cubic perovskite RbZnF3 (-1% biaxial strain parallel to (110)) was studied in PBEsol, where its mass density equals 5.052 g/cm^3, its average distance from each atom to its closest neighbor equals 2.207 Å, its min. F–1NN distance equals 2.032 Å, its maximum first-shell F–neighbour separation r_max equals 2.050 Å and its lattice strain Δd/d0 of the (110) planes equals 0.827 %.

Experiment gives unstrained InP (zincblende, F-43m) a density of 4.78 g/cm³. zinc-blende InP (F-43m) (-1% biaxial strain in the (001) plane) was studied in PBEsol, where its mass density equals 4.832 g/cm^3, its average distance from each atom to its closest neighbor equals 2.534 Å, its min. P–1NN distance equals 2.534 Å, its maximum first-shell P–neighbour separation r_max equals 2.534 Å and its lattice strain Δd/d0 of the (001) planes equals 1.111 %.

PbSb (I-4m2) was studied in PBE, where its mass density equals 8.623 g/cm^3, its average distance from each atom to its closest neighbor equals 3.223 Å, its lattice parameter a equals 6.236 Å, its c equals 3.258 Å and its ⟨d⟩ from the Sb site to its 6 NNs equals 3.234 Å.

Experiment gives C (R-3m) a = 2.46, c = 10.1 Å (graphite, rhombohedral (β)). Experiment gives C (hexagonal diamond, P63/mmc) a density of 3.51 g/cm³ (theoretical density). rhombohedral graphite (C) (R-3m) (started as C2/m) was studied in rev-vdW-DF2, where its mass density equals 2.297 g/cm^3, its average distance from each atom to its closest neighbor equals 1.424 Å, its lattice parameter a equals 2.466 Å, its c equals 9.893 Å and its minimum nearest-neighbour distance for C equals 1.424 Å.

Within PBE, HfSTe (F-43m) is found to have a mass density of 6.623 g/cm^3, an average distance from each atom to its closest neighbor of 2.672 Å, a lattice parameter a of 11.07 Å and a ⟨d⟩ from the Hf site to its 3 NNs of 2.554 Å.

Within PBEsol, Zn5Se2Te3 (I-4m2) is found to have a mass density of 5.613 g/cm^3, an average distance from each atom to its closest neighbor of 2.532 Å, a lattice parameter a of 4.181 Å, a c of 29.37 Å and a ⟨d⟩ from the Zn site to its 4 NNs of 2.556 Å.

Within r2SCAN+rVV10, NbSnSSe3 (P3m1) is found to have a mass density of 5.747 g/cm^3, an average distance from each atom to its closest neighbor of 2.631 Å, a lattice parameter a of 3.569 Å, a c of 25.18 Å and a ⟨d⟩ from the Sn site to its 6 NNs of 2.679 Å.

Y2Sc5GaN8 (P4/mmm) was studied in PBEsol, where its mass density equals 5.123 g/cm^3, its average distance from each atom to its closest neighbor equals 2.213 Å, its lattice parameter a equals 4.588 Å, its c equals 8.996 Å and its ⟨d⟩ from the Ga site to its 6 NNs equals 2.239 Å.

Within PBE, In2GaP2Sb (I4mm) is found to have a mass density of 5.844 g/cm^3, an average distance from each atom to its closest neighbor of 2.653 Å, a lattice parameter a of 4.054 Å, a c of 16.71 Å and a ⟨d⟩ from the P site to its 6 NNs of 2.811 Å.

Within PBE, Ta3Nb3C4 (P3m1) is found to have a mass density of 11.16 g/cm^3, an average distance from each atom to its closest neighbor of 2.197 Å, a lattice parameter a of 3.143 Å, a c of 30.26 Å and an average first-shell bond length around the Nb site of 2.223 Å.

When PtFe (tetraferroplatinum, P4/mmm) is measured, the density is 15.07 g/cm³. Within PBEsol, PtFe (C2/m) is found to have a mass density of 15.50 g/cm^3, an average distance from each atom to its closest neighbor of 2.585 Å, a lattice parameter a of 8.869 Å, a b lattice parameter of 2.707 Å, a c of 4.594 Å and a conventional unit cell angle β of 102.8 °.

HfWN (Cm) was studied in r2SCAN, where its mass density equals 15.49 g/cm^3, its average distance from each atom to its closest neighbor equals 2.123 Å, its lattice parameter a equals 5.318 Å, its b lattice parameter equals 9.176 Å, its c equals 4.959 Å and its conventional unit cell angle β equals 90.00 °.

ScZr3Al12 (P4mm) was studied in PBE, where its mass density equals 3.810 g/cm^3, its average distance from each atom to its closest neighbor equals 2.847 Å, its lattice parameter a equals 4.024 Å, its c equals 17.29 Å and its ⟨d⟩ from the Zr site to its 12 NNs equals 2.921 Å.

WSe3 (Pm-3m) was studied in r2SCAN, where its mass density equals 5.893 g/cm^3, its average distance from each atom to its closest neighbor equals 2.456 Å, its lattice parameter a equals 4.913 Å and its ⟨d⟩ from the Se site to its 2 NNs equals 2.456 Å.

Experiment gives Sm2S3 (Pnma) a density of 5.87 g/cm³ (type A). Within LDA, Sm2S3 (Pnma) is found to have a mass density of 6.272 g/cm^3, an average distance from each atom to its closest neighbor of 2.751 Å, a lattice parameter a of 10.57 Å, a b lattice parameter of 3.904 Å, a c of 10.19 Å and an average first-shell bond length around the S site of 2.886 Å.

MnFePtNi5 (Immm) was studied in PBEsol, where its mass density equals 10.90 g/cm^3, its average distance from each atom to its closest neighbor equals 2.478 Å, its lattice parameter a equals 7.116 Å, its b lattice parameter equals 7.163 Å and its c equals 7.164 Å.

Within PBE, TiCo2Al3 (P-3m1) is found to have a mass density of 4.951 g/cm^3, an average distance from each atom to its closest neighbor of 2.530 Å, a lattice parameter a of 2.773 Å, a c of 12.42 Å and a ⟨d⟩ from the Co site to its 12 NNs of 2.630 Å.

Within PBEsol, Sr2PtTeO6 (I4/m) is found to have a mass density of 7.386 g/cm^3, an average distance from each atom to its closest neighbor of 2.154 Å, a lattice parameter a of 5.683 Å, a c of 8.268 Å and a ⟨d⟩ from the Pt site to its 6 NNs of 2.042 Å.

As measured, PbFCl (P4/nmm) has a density of 7.05 g/cm³ (tetragonal, 298 K) and a = 4.11, c = 7.246 Å. matlockite (PbFCl) was studied in r2SCAN, where its mass density equals 7.105 g/cm^3, its average distance from each atom to its closest neighbor equals 2.720 Å, its lattice parameter a equals 4.107 Å, its c equals 7.251 Å and its ⟨d⟩ from the Pb site to its 4 NNs equals 2.535 Å.

Within r2SCAN, AlNbO4 (P-4m2) is found to have a mass density of 5.183 g/cm^3, an average distance from each atom to its closest neighbor of 1.896 Å, a lattice parameter a of 3.379 Å, a c of 5.159 Å and a ⟨d⟩ from the Al site to its 4 NNs of 1.896 Å.

Li2PbSrH6 (P4/mmm) was studied in PBEsol, where its mass density equals 4.988 g/cm^3, its average distance from each atom to its closest neighbor equals 2.016 Å, its lattice parameter a equals 3.747 Å, its c equals 7.463 Å and its ⟨d⟩ from the Pb site to its 12 NNs equals 2.664 Å.

Within PBE, NbMoIr3Co3 (Pm) is found to have a mass density of 14.53 g/cm^3, an average distance from each atom to its closest neighbor of 2.601 Å, a lattice parameter a of 5.370 Å, a b lattice parameter of 4.289 Å, a c of 5.385 Å and a conventional unit cell angle β of 119.7 °.

Within PBE+D3(BJ), WMoP2Cl2 (P-6m2) is found to have a mass density of 6.709 g/cm^3, an average distance from each atom to its closest neighbor of 2.494 Å, a lattice parameter a of 3.031 Å, a c of 12.84 Å and a ⟨d⟩ from the Cl site to its 3 NNs of 2.507 Å.

Experimentally, NiCO3 (calcite type, R-3c) has a density of 4.39 g/cm³. Within PBE, calcite-type NiCO3 (ferromagnetic (0001) planes stacked antiferromagnetically) is found to have a mass density of 4.277 g/cm^3 and an average distance from each atom to its closest neighbor of 1.454 Å.

Within PBEsol, Ba2ZrSnO6 (Fm-3m) is found to have a mass density of 6.742 g/cm^3, an average distance from each atom to its closest neighbor of 2.244 Å, a lattice parameter a of 8.301 Å and a ⟨d⟩ from the Sn site to its 6 NNs of 2.070 Å.

In the lab, VO2 (P42/mnm) shows a density of 4.65 g/cm³ (tetragonal, theoretical density) and a = 4.53, c = 2.869 Å (rutile, tetragonal high-temperature phase). Within PBE, rutile VO2 (P42/mnm) (started as P21/c) is found to have a mass density of 4.612 g/cm^3, an average distance from each atom to its closest neighbor of 1.923 Å, a lattice parameter a of 4.586 Å, a c of 2.840 Å and a minimum nearest-neighbour distance for V of 1.923 Å.

Within PBE+D3(BJ), TiSnNbSe6 (Cm) is found to have a mass density of 6.010 g/cm^3, an average distance from each atom to its closest neighbor of 2.587 Å, a lattice parameter a of 19.35 Å, a b lattice parameter of 3.565 Å, a c of 5.873 Å and a conventional unit cell angle β of 90.99 °.

Experiment gives unstrained Cs2TeCl6 (cubic, Fm-3m) a density of 3.51 g/cm³. Within PBEsol, vacancy-ordered double perovskite Cs2TeCl6 (Fm-3m) (+1% biaxial strain parallel to (001)) is found to have a mass density of 3.514 g/cm^3, an average distance from each atom to its closest neighbor of 2.799 Å, a min. Cl–1NN distance of 2.542 Å, a maximum first-shell Cl–neighbour separation r_max of 2.547 Å and a lattice strain Δd/d0 of the (001) planes of -0.846 %.

Within rev-vdW-DF2, WSnTe4 (P-6m2) is found to have a mass density of 7.983 g/cm^3, an average distance from each atom to its closest neighbor of 2.912 Å, a lattice parameter a of 3.620 Å, a c of 14.90 Å and a ⟨d⟩ from the Te site to its 3 NNs of 2.912 Å.

Within PBE, Mn2AuPd (Pmmm) is found to have a mass density of 11.25 g/cm^3, an average distance from each atom to its closest neighbor of 2.723 Å, a lattice parameter a of 2.796 Å, a b lattice parameter of 3.915 Å, a c of 5.571 Å and a ⟨d⟩ from the Au site to its 12 NNs of 2.802 Å.

LiAsF6 (R-3) (+1.6% biaxial strain parallel to (0001)) was studied in r2SCAN (remark: doubtful: the pseudopotential, basis or grid may have caused an error), where its mass density equals 3.533 g/cm^3.

Al6PAs5 (P3m1) was studied in LDA, where its mass density equals 3.574 g/cm^3, its average distance from each atom to its closest neighbor equals 2.416 Å, its lattice parameter a equals 3.962 Å, its c equals 19.40 Å and its ⟨d⟩ from the Al site to its 4 NNs equals 2.426 Å.